According to DFT-r2SCAN, Pb5 Se5 Sn1 Te1 [P3m1] has a theoretical band gap of 0.55 eV. At the DFT-r2SCAN level, Ge1 Mn16 Sn1 [C2/m] (+2.4% uniaxial strain along [010]) (remark: doubtful: the average over energy may be far from the value at the Fermi level itself, and can even change the other way) shows a density of states within about 0.4 eV of the Fermi level of 1.070 states/eV per atom. At the GLLB-SC level, LiHS (lithium hydrogen sulfide) [Pmc2$_1$] shows a mean electron effective mass of 0.54 electron masses. According to DFT-PBEsol, As3 Ga7 N2 Sb2 [R3m] (at 2 GPa) has a volume of 20.3 Å³ per atom. According to MEAM (force field), Co5 Ni7 [C2/m] has a shear modulus (Hill average) of 89.56 GPa, a Young's modulus (Hill average) of 234.0 GPa, a Poisson's ratio (Hill average) of 0.306, a longitudinal speed of sound in a polycrystal of 6.015 km/s, a transverse speed of sound in a polycrystal of 3.178 km/s and an elastic Debye temperature of 475.4 K. At the TASK level, Ag1 F6 Rb2 Rh1 [Fm-3m] shows a mean electron effective mass of 1.10 electron masses. According to evGW@r2SCAN, InGaSSe [R3m] (+1.6% biaxial strain in the (0001) plane) has a theoretical band gap of 1.55 eV. According to DFT-r2SCAN, B2 Mg1 N4 Si1 [I-42m] has a bulk modulus of 271 GPa. At the LAK level, Au2 Hg1 Mg3 [P4/mmm] shows a density of states within about 0.2 eV of the Fermi level of 0.261 states/eV per atom. At the PET-MAD-S 1.6 (machine-learned potential) level, Rh3 W1 [I4/mmm] shows a lowest optical phonon at the zone centre (negative if imaginary) of 103.3 cm⁻¹. According to DFT-PBEsol, Zr2FeIn3 [P63/mmc] (on the lattice of Zr2FeAl3) has an elastic Debye temperature of 452.6 K. According to DFT-r2SCAN, Cu1 F1 Pb1 Se1 [P4/nmm] has a hole mass (harmonic mean over directions) of 1.027 m_e. At the PET-MAD-S 1.6 (machine-learned potential) level, WAlO4 [Immm] (at 10 GPa) shows a volume of 9.7 Å³ per atom. In experiments on WAlO4 (C2/m) at ambient pressure, the volume is 9.78 Å³/atom (diffraction). According to PET-OMat-S (machine-learned potential), Bi2 O6 Ru1 Ti1 [C2/m] (at 12 GPa) has a volume of 11.9 Å³ per atom. At the DFT-r2SCAN level, As3 Fe1 La2 Rh4 [P-4m2] shows an elastic constant C13 of 119.0 GPa, an elastic constant C33 of 220.5 GPa, an elastic constant C44 of 69.28 GPa, a largest spin moment on one atom of 3.062 μB, a Poisson's ratio (Hill average) of 0.325 and a longitudinal speed of sound in a polycrystal of 5.009 km/s. According to DFT-HSE06, Bi1 Co1 Ti3 [P2$_1$/m] has a theoretical band gap of 0.00 eV.